PBE run on monoclinic NiPt in P2, +1.6% [001] uniaxial strain finished: net magnetic moment μ = 0.51 μB/atom; vs lab value: unstrained Ni0.5Pt0.5 (alloy, Fm-3m): saturation moment per atom 0.22 μB (average moment per atom)
PBEsol run on NiGa2O4 in R3m, +2.25% uniaxial strain along [0001] finished: net magnetic moment μ = 0.00 μB/atom
PW91 run on HfZrRe2Si2 in Pm (remark: doubtful: it includes the strain energy of another functional's geometry) finished: enthalpy of formation = -0.76 eV atom⁻¹
PBE run on cubic zirconium mononitride in F4̄3m finished: density of states at the Fermi level = 0.338 states/eV per atom, average band velocity magnitude at EF = 6.821 10⁵ m/s
HSE06@PBE run on KO4I in I41/a, on the lattice of KO4Br finished: calculated energy gap = 4.08 eV
PBE run on CSi2 in P-3m1 finished: mean atomic volume = 13.3 A^3/atom
HSE03 run on Cs2TiCl6 in Fm-3m finished: calculated energy gap = 3.37 eV; vs lab value: Cs2TiCl6 (Fm-3m): optical gap 2.54 eV (film, optical absorption onset)
PBEsol run on trigonal YLuO₃ in P3m1 finished: calculated energy gap = 4.20 eV